Calculations on Sc2GeTe (P63/mmc) (+3.6% uniaxial strain along [11-20]) with hybrid DFT (HSE06) yield a volume of 23.7 Å^3/atom. With DFT-LDA, we obtain for SnTaNbO6 (Cm) (+0.5% biaxial strain in the (001) plane) a volume of 14.0 Å^3/atom. With hybrid DFT (HSE06), we obtain for SrZrP2O8 (P-3m1) a volume of 14.2 Å^3/atom. With DFT (r2SCAN), we obtain for ordered Ga0.5Al0.5P (R3m) a volume of 20.4 Å^3/atom. Calculations on ScYS3 (R3c) with DFT (r2SCAN) yield a volume of 23.1 Å^3/atom. With MS0, we obtain for ordered InP0.75As0.25 (P3m1) a volume of 26.6 Å^3/atom. Calculations on MgMn3AuSn (R3m) with hybrid DFT (HSE06) (remark: not the ground state; doubtful) yield a volume of 15.0 Å^3/atom. With DFT-LDA, we obtain for cubic CaZrF6 (Fm-3m) a volume of 18.5 Å^3/atom. Calculations on MoNi5 (Cmmm) (at 4 GPa) with EAM (force field) yield a volume of 11.2 Å^3/atom. Calculations on RbYTe2 (P63/mmc) with DFT (PBEsol) yield a volume of 36.0 Å^3/atom. Calculations on GaAl2PAs2 (Immm) with PET-OMat-S (machine-learned potential) yield a volume of 18.2 Å^3/atom. As measured, unstrained Al2O3 (C2/m) has a volume of 9.37 Å³/atom (diffraction). Calculations on θ-Al2O3 (C2/m) (-1% uniaxial strain along [010]) with SevenNet-0 (machine-learned potential) yield a volume of 9.6 Å^3/atom.